Within hybrid DFT (HSE06), LiRhPdZn [F-43m] (remark: without LO-TO splitting) is found to have a highest-frequency Γ mode without LO–TO splitting of 407 1/cm.
Within DFT (r2SCAN), Mg3SnSe4 [P4/mmm] (remark: without LO-TO splitting) is found to have a highest-frequency Γ mode without LO–TO splitting of 260 1/cm.
Mg₄Se₃Te [R3m, rhombohedral] was studied in DFT-PBEsol (remark: without LO-TO splitting), where its highest-frequency Γ mode without LO–TO splitting equals 321 1/cm.
Within DFT-PBEsol, rock-salt SrO [Fm-3m, cubic] (biaxially strained by +2.4% in the (110) plane) (remark: without LO-TO splitting) is found to have a highest-frequency Γ mode without LO–TO splitting of 201 1/cm. When unstrained SrO (Fm-3m) is measured, the highest zone-centre phonon is 224 cm⁻¹.
Within PET-MAD-S 1.6 (machine-learned potential), Sn₇Se₅Te₂ [R-3m, rhombohedral] (with the lattice vectors of Pb₇Se₅Te₂) (remark: without LO-TO splitting) is found to have a highest-frequency Γ mode without LO–TO splitting of 142 1/cm.
Within DFT-PBEsol, HgPbSeTe [P3m1, trigonal] (with the lattice vectors of CdHgSeTe) (remark: doubtful: a control may not isolate what it is meant to, or may not be quite as described; without LO-TO splitting) is found to have a highest-frequency Γ mode without LO–TO splitting of 177 1/cm.
Ba2CuO3 [Immm] (-1.5% biaxial strain in the (001) plane) was studied in MACE-MPA-0 (machine-learned potential) (remark: without LO-TO splitting), where its highest-frequency Γ mode without LO–TO splitting equals 423 1/cm.
GaAu₂Y₃ [P4/mmm, tetragonal] was studied in DFT-PBEsol (remark: without LO-TO splitting), where its highest-frequency Γ mode without LO–TO splitting equals 168 1/cm.
hcp Al [P63/mmc] (+3.6% shear strain between [1-100] and [0001]) was studied in DFT (r2SCAN) (remark: without LO-TO splitting), where its highest-frequency Γ mode without LO–TO splitting equals 341 1/cm.
Within MACE-MPA-0 (machine-learned potential), Rb2CuAuC4 [Pmmm] (remark: doubtful: it relaxed to a cell whose proportions differ from the given one's by over 8%; without LO-TO splitting) is found to have a highest-frequency Γ mode without LO–TO splitting of 1997 1/cm.
Within DFT (r2SCAN), ZnAuLa [P-6m2, hexagonal] (remark: without LO-TO splitting) is found to have a highest-frequency Γ mode without LO–TO splitting of 163 1/cm.
SnNi₆Ta [P4/mmm, tetragonal] (with the lattice vectors of TaPt₆Sn) was studied in MACE-MPA-0 (machine-learned potential) (remark: without LO-TO splitting), where its highest-frequency Γ mode without LO–TO splitting equals 166 1/cm.
Within DFT (r2SCAN), AgPt₂Mo [P4/mmm, tetragonal] (remark: without LO-TO splitting) is found to have a highest-frequency Γ mode without LO–TO splitting of 232 1/cm.
Mg₂Sr₂BaO₅ [C2/m, monoclinic] was studied in DFT (r2SCAN) (remark: without LO-TO splitting), where its highest-frequency Γ mode without LO–TO splitting equals 494 1/cm.
ZnSiSb₂ [I-42d, tetragonal] was studied in SevenNet-0+D3(BJ) (machine-learned potential) (remark: without LO-TO splitting), where its highest-frequency Γ mode without LO–TO splitting equals 322 1/cm.
Within DFT-PBEsol, RhPt₃ [Pm-3m, cubic] (6 GPa) (remark: without LO-TO splitting) is found to have a highest-frequency Γ mode without LO–TO splitting of 222 1/cm.